DFT results

According to PBEsol+DMFT, SnTiS3Se (Imm2, no. 44) has a largest lasting moment of a d shell in the paramagnet of 0.049 μB and a largest instantaneous moment of a d shell of 1.417 μB.

At the PBEsol level, a neutral vacant Sr site in SnIr4Sr2Sb3 (P-4m2, no. 115) (30 atoms per supercell) shows a density of states within about 0.4 eV of the Fermi level of 0.559 states/eV per atom.

According to EAM (force field), CuPd2Zr (001) (Pmmn, no. 59) (thickness t = 9.7 Å) has a surface energy of 2.03 J/m².

At the rMS-RPBEl level, Y on the In site in L12 InPt3 (site fraction 1/8) shows a density of states within about 0.4 eV of the Fermi level of 0.666 states/eV per atom.

According to r²SCAN+SOC, InZnRhIr (P-43m, no. 215) (remark: doubtful) has a density of states within about 0.4 eV of the Fermi level of 0.336 states/eV per atom.

At the HSE06 level, ZnRhRuTi (110) (P4mm, no. 99) (thickness t = 6.5 Å) shows a calculated band gap of 0.00 eV.

According to PBEsol, BiLaO2Te (Fmm2, no. 42) has a lattice constant a of 5.710 Å, a lattice constant b of 5.711 Å, a lattice constant c of 12.66 Å, a density of 8.167 g/cm³, a mean distance to the nearest neighbour of 2.565 Å and a mean distance from Bi to its 4 nearest neighbours of 2.332 Å.

At the r2SCAN level, CrLiRb2Br6 (10-10) (P-3m1, no. 164) (thickness t = 12.6 Å) shows a calculated band gap of 2.22 eV.

According to rev-vdW-DF2, a neutral N interstitial in Ta3WS7Se (Cm) (36-atom cell) has a density of states within about 0.4 eV of the Fermi level of 0.429 states/eV per atom.

At the mBEEF level, a neutral vacant Al site in AlPdMg5 (P4/mmm, no. 123) (vs. pure elements, 56 atoms/cell) (remark: doubtful: it includes the strain energy of another functional's geometry) shows a defect formation energy of 0.90 eV.

According to r²SCAN+SOC, Ca2Pt5P2 (P4/mmm) has a density of states within about 0.4 eV of the Fermi level of 0.316 states/eV per atom.

According to BLYP, paramelaconite (Cu4O3) has a density of states within about 0.4 eV of the Fermi level of 0.415 states/eV per atom, a spin polarisation near the Fermi level of 7.71 % and a largest spin moment on one atom of 0.298 μB. In experiments on Cu4O3 (I41/amd), the ordered moment is 0.46 μB (single crystal, for Cu, single-crystal neutron diffraction).

At the vdW-DF3-opt1 level, Cd2SeTe (110) (Pmc21, no. 26) (thickness t = 11.5 Å) shows a calculated band gap of 1.08 eV.

At the r2SCAN level, neutral antisite Ir on the As sublattice in Ir6SrSiAs3 (P-6m2, no. 187) (33 atoms per supercell) shows a density of states within about 0.4 eV of the Fermi level of 0.494 states/eV per atom.

At the SCAN+rVV10 level, SrMg5Se5S (Cm) (remark: doubtful: it includes the strain energy of another functional's geometry) shows an energy of mixing from SrMg5Se6 and SrMg5S6 in the C2/m structure of 6.670 meV/atom.

At the CAM-B3LYP level, ScAlTe3 (R-3) shows a calculated band gap of 3.08 eV.